DFT results

According to r²SCAN, Li5Ti2TaSi3O15 in No. 67 has a density ρ of 3.87 g/cm^3, an energy above the convex hull of competing phases of 25 meV atom⁻¹ and a cohesive energy (E_coh) of 6.08 eV atom⁻¹.
According to r²SCAN+U+rVV10, Li4Ni9O11 in R-3m has a G of 88 GPa and an elastic modulus (E) of 218 GPa.
According to r²SCAN+U, Pb2Mn3O8 in C2/m has a G of 35 GPa and an elastic modulus (E) of 88 GPa.
At the r²SCAN+U level, the AlMoO5(110) surface in No. 15 (on: anion) shows a H adsorption energy at an anion site of -3.01 eV.
At the r²SCAN level, WGe2 in No. 12 shows a formation energy per atom of 0.2 eV atom⁻¹.
At the r²SCAN level, Zr3O5(SO3) in No. 14 shows a volume of 12 Å^3/atom.
At the r²SCAN+rVV10 level, Pt6InAl in No. 123 shows a formation energy per atom of -0.6 eV atom⁻¹.
According to r²SCAN+U+rVV10, CuSiO3 in No. 10 has a K0 of 39 GPa.
According to r²SCAN+rVV10, LiSr2Zn2As3 in No. 194 has a formation energy per atom of -0.9 eV atom⁻¹.
According to r²SCAN, Ni8In3GaN2 in No. 11 has a calculated VBM–CBM gap of 0.0 eV.
According to r²SCAN, CdAs4 in No. 14 has a formation energy per atom of -0.1 eV atom⁻¹.
When La2Mo3O12 (C2/c) is measured, the band gap is 3.6 eV (crystalline La2Mo3O12 with isolated MoO4 tetrahedra, powder, diffuse reflectance). At the r²SCANh level, La2Mo3O12 in C2/c shows a calculated VBM–CBM gap of 5.0 eV.